Computed values

| compound | space group | system | method | result | experiment |
|---|---|---|---|---|---|
| cubic Cr3Co | Pm-3n, cubic | under uniaxial strain of -0.8% in the [001] direction | DFT (PBEsol) | energy relative to the unstrained cell 0.997 meV/atom; uniaxial stress, positive in tension -3.541 GPa | - |
| 3C-carborundum | F-43m, cubic | - | DFT (PBEsol) | mean electronic relative permittivity 7.041; long-wavelength refractive index (mean over directions) 2.654; birefringence (extraordinary less ordinary index) 0.000 | electronic permittivity 6.52, refractive index 2.63 (β (zincblende), at 671 nm, lithium light); SiC (α (4H or 6H)): size of the birefringence 0.043 (single crystal, at 589 nm) |